Simulation summary

- ordered ZnSe0.8Te0.2 in I-4m2, #119, (100) in-plane biaxial strain of -1%: DFT (PBE) lattice parameter c 28.75 Å, ρ_calc 5.239 g/cm³, mean nearest-neighbour distance 2.497 Å, shortest Te–neighbor distance in the first coordination shell 2.615 Å, longest Te bond length in the first coordination shell 2.621 Å, (100) out-of-plane strain 0.730 %
- HfZrO4 in P-4m2, +1.5% biaxial strain in the (001) plane: DFT (PBEsol) (001) out-of-plane strain -0.580 %
- NiPt in R-3m: r2SCAN meta-GGA DOS within ~0.2 eV of EF 0.644 states/eV per atom, average band velocity magnitude at EF 5.457 10⁵ m/s, spin polarisation in the vicinity of the Fermi level -47.18 %, maximum local spin moment 0.946 μ_B [experimental value: Ni0.5Pt0.5 (alloy, Fm-3m): ordered moment 0.28 μB (for Ni, magnetic diffuse neutron scattering)]
- wurtzite GaSb, -1.2% axial strain in the [11-20] direction: SevenNet-l3i5 (machine-learned potential) strain energy Es 0.595 meV per atom, uniaxial stress (+ tensile, − compressive) -0.528 GPa
- Fe2Pt3Ni in P2/m, #10, +4.5% [001]/[010] shear strain: DFT (PBEsol) theoretical bandgap energy 0.0 eV
- FePtNi in P3m1, #156, (0001) in-plane biaxial strain of +2%: EAM (force field) strain energy Es 9.179 meV per atom, ⟨σ∥⟩ (tension positive) 5.844 GPa
- ordered CuS0.5Se0.5 in P-6m2, #187, at 6 GPa: DFT (PBE) (V − V0)/V0 -6.918 %
- ordered Al0.5Ga0.5Bi in P4/mmm, #123: DFT (PBE) (remark: without LO-TO splitting) highest Γ-point phonon frequency 131 cm-1
- D03 Fe3Ga in Fm-3m: RPBE DOS within ~0.2 eV of EF 0.866 states/eV per atom, average band velocity magnitude at EF 2.746 10⁵ m/s, spin polarisation in the vicinity of the Fermi level -44.72 %, maximum local spin moment 2.438 μ_B [experimental value: ordered moment 1.7 μB (for Fe)]
- CoFeC4 in R-3m: DFT (PBEsol) DOS within ~0.2 eV of EF 0.658 states/eV per atom
- InGaSeTe in R3m: PBE+D3(BJ) formation energy per atom -0.3 eV atom⁻¹
- MoSe2, ultrathin sheet: r2SCAN meta-GGA hole effective mass (harmonic mean over directions) 0.591 m_0
- Lu2Si2O7 in Fd-3m: HSE06@PBE theoretical min. direct gap 7.381 eV [experimental value: Lu2Si2O7 (C2/m): optical gap 7.15 eV (10 K, exciton peak in synchrotron VUV luminescence excitation)]
- Ba2SnTiO6 in Pmm2, #25: DFT (PBEsol) formation energy per atom -2.8 eV atom⁻¹
- CoNiAl2 in P4/mmm, #123, (100) in-plane biaxial strain of +2.4%: DFT (PBEsol) volume per atom 12 A^3/atom
- B27 TiSi, at 2.5 GPa: DFT-LDA DOS within ~0.2 eV of EF 0.285 states/eV per atom
- HgZnSe2 in P3m1, +2% uniaxial strain along [0001]: HSE06+D3(BJ) theoretical bandgap energy 0.7 eV
- WReO6 in P4/mmm, #123: revPBE bulk modulus B 241 GPa
- Ge5Sn in P2/m, #10, (001) in-plane biaxial strain of -1.2%: SevenNet-l3i5 (machine-learned potential) volume per atom 25 A^3/atom
- Ge3SnO8 in C2/m: r2SCAN meta-GGA mean bond length between the Sn site and its 6 nearest neighbours 2.035 Å
- wurtzite CuI in P63mc, -0.8% uniaxial strain along [0001]: MACE-MPA-0+D3(BJ) (machine-learned potential) strain energy Es 0.285 meV per atom, uniaxial stress (+ tensile, − compressive) -0.421 GPa
- W2MoReS8 in P3m1, +3% shear strain between [1-100] and [0001]: GFN1-xTB (tight binding) (remark: doubtful: it relaxed to a cell whose proportions differ from the given one's by over 8%) DOS within ~0.4 eV of EF 0.239 states/eV per atom, strain energy Es 0.375 meV per atom, shear stress τ 0.221 GPa
- YSn3 in Pm-3m, #221: DFT-LDA bulk modulus B 70 GPa
- KLaNb2O6 in P4/mmm, #123: MACE-MPA-0 (machine-learned potential) bulk modulus B 176 GPa